Computed values

Q: What does r²SCAN give for a (11-20) slab of PdCoO2 delafossite (8.4 Å film)?
A: The work function is 4.7 eV.
In the lab, PdCoO2 (R-3m) shows a work function of 7.8 eV (single crystal, (0001) face, scanning tunnelling microscopy).

Task: estimate the GGA-PBEsol result for a (010) slab of InGaSb2 in Cm (5.7 Å film).
Answer: surface energy per unit area 0.3 J/m2

Task: estimate the HSE06@PBE result for a (001) slab of NaCl-type SrO (15.4 Å film).
Answer: conduction band minimum below the vacuum level 1.0 eV
Experimentally, SrO (Fm-3m) has an electron affinity of 1 eV.

Task: estimate the r²SCAN result for a (001) slab of LaNiSi2 in Cmcm (6.1 Å film).
Answer: average DOS within approximately ±0.2 eV of the Fermi level 0.677 states/eV per atom

Q: What does r2SCAN+rVV10 give for a (11-20) slab of In3PAs2 in P3m1 (8.5 Å film) (remark: doubtful: it includes the strain energy of another functional's geometry)?
A: The surface energy per unit area is 0.7 J/m2.

Task: estimate the GGA-PBEsol result for a neutral Se vacancy in Cd2ZnSSe2 in I-4m2 (30-atom cell, from the pure elements) (remark: doubtful: it includes the strain energy of another functional's geometry).
Answer: formation enthalpy 2.9 eV

Q: What does GGA-PBE give for NaLiN2O6 in R-3?
A: The heat of formation is -1.0 eV/atom.

Q: What does GGA-PBE give for rutile RuO2?
A: The atomic volume is 11 Å³ per atom.
In experiments on RuO2 (P42/mnm), the volume is 10.46 Å³/atom (diffraction).

Q: What does RPBE give for a (11-20) slab of NiFe in P-6m2 (3.7 Å film)?
A: The work function is 3.7 eV.

Q: What does GGA-PBEsol give for a (11-20) slab of GeSi2C2Sn in P3m1 (3.5 Å film)?
A: The surface energy per unit area is 0.9 J/m2.

Q: What does r²SCAN give for a (11-20) slab of HfZrNbN3 in P3m1 (9.5 Å film)?
A: The mean nearest-neighbor separation is 2.132 Å, the separation of the film's two opposite outermost atomic planes is 7.972 Å and the shortest nearest-neighbor distance is 2.001 Å.

Q: What does LDA give for a (11-20) slab of Ba2OS in P3m1 (6.9 Å film)?
A: The IP is 4.0 eV.